First-principles data

- Cs6Br5Cl (space group P-62m, no. 189): DFT (r2SCAN) mean electronic relative permittivity 2.439, long-wavelength refractive index (mean over directions) 1.562, birefringence (extraordinary less ordinary index) 0.023
- Bi2OSe2 (space group Cmc21, no. 36): DFT (PBEsol) (remark: doubtful) mean electronic relative permittivity 15.16, long-wavelength refractive index (mean over directions) 3.894
- Cs2K2BeAs2 (space group R-3m, no. 166): DFT (PBEsol) (remark: doubtful) mean electronic relative permittivity 5.024, long-wavelength refractive index (mean over directions) 2.241
- ZnV2O6 (space group Amm2, no. 38): LDA+U mean electronic relative permittivity 3.853, long-wavelength refractive index (mean over directions) 1.963
- BaNiO3 (space group P63mc), -1% biaxial strain in the (0001) plane: DFT (PBEsol) (remark: doubtful) mean electronic relative permittivity 6.440, long-wavelength refractive index (mean over directions) 2.538
- CuAlCl4 (space group C2, no. 5): r2SCAN+D3(BJ) mean electronic relative permittivity 3.003, long-wavelength refractive index (mean over directions) 1.733
- Cd6HfO8 (space group Fm-3m): DFT (r2SCAN) (remark: doubtful) mean electronic relative permittivity 4.945, long-wavelength refractive index (mean over directions) 2.224
- MgZrIrGa (space group F-43m, no. 216): DFT (PBEsol) (remark: doubtful) mean electronic relative permittivity 20.07, long-wavelength refractive index (mean over directions) 4.480
- K2CaZrS4 (space group P2/m, no. 10): DFT (PBEsol) (remark: doubtful) mean electronic relative permittivity 5.579, long-wavelength refractive index (mean over directions) 2.362
- KTaAs2 (space group I-42d): DFT (PBEsol) (remark: doubtful) mean electronic relative permittivity 14.13, long-wavelength refractive index (mean over directions) 3.759
- PbHg4Te5 (space group Imm2, no. 44): DFT (PBEsol) (remark: doubtful) mean electronic relative permittivity 14.22, long-wavelength refractive index (mean over directions) 3.771
- CaCdAl8O14 (space group C2): DFT (PBEsol) mean electronic relative permittivity 2.983, long-wavelength refractive index (mean over directions) 1.727
- Sr3SeTe2 (space group Immm, no. 71): DFT (PBEsol) mean electronic relative permittivity 5.979, long-wavelength refractive index (mean over directions) 2.445
- ZnTe (space group F-43m), -0.8% uniaxial strain along [111]: DFT (PBEsol) (remark: doubtful) mean electronic relative permittivity 9.099, long-wavelength refractive index (mean over directions) 3.016; vs experimental value: unstrained ZnTe (F-43m): electronic permittivity = 7.28, refractive index = 2.79 (at 1064 nm)
- RbH2SI (space group Pmma): DFT (r2SCAN) mean electronic relative permittivity 2.491, long-wavelength refractive index (mean over directions) 1.579
- Na2Mg2PAs (space group P4mm): DFT (PBEsol) (remark: doubtful) mean electronic relative permittivity 7.574, long-wavelength refractive index (mean over directions) 2.752
- HfSi2GeO8 (space group Cmm2): DFT (PBEsol) mean electronic relative permittivity 4.231, long-wavelength refractive index (mean over directions) 2.057
- BaSrLaNbO6 (space group Cm, no. 8): r2SCAN+D3(BJ)-ATM mean electronic relative permittivity 4.404, long-wavelength refractive index (mean over directions) 2.099
- Al2GaSbAs2 (space group P1, no. 1): DFT (PBEsol) (remark: doubtful) mean electronic relative permittivity 11.84, long-wavelength refractive index (mean over directions) 3.441
- ordered Mg0.25Zn0.75Se (space group P-43m, no. 215): DFT (PBEsol) mean electronic relative permittivity 6.649, long-wavelength refractive index (mean over directions) 2.579, birefringence (extraordinary less ordinary index) 0.000
- Rb4OBrI (space group I4mm, no. 107): DFT (PBEsol) (remark: doubtful) mean electronic relative permittivity 2.952, long-wavelength refractive index (mean over directions) 1.718
- Mg3ZnSi4O12 (space group C2): DFT (PBEsol) mean electronic relative permittivity 2.484, long-wavelength refractive index (mean over directions) 1.576
- Ag3Cl2At (space group Imm2, no. 44): DFT (PBEsol) (remark: doubtful: it relaxed to a cell whose proportions differ from the given one's by over 8%) mean electronic relative permittivity 5.550, long-wavelength refractive index (mean over directions) 2.356
- SrPb5S6 (space group C2/m): DFT (PBEsol) (remark: doubtful) mean electronic relative permittivity 13.32, long-wavelength refractive index (mean over directions) 3.650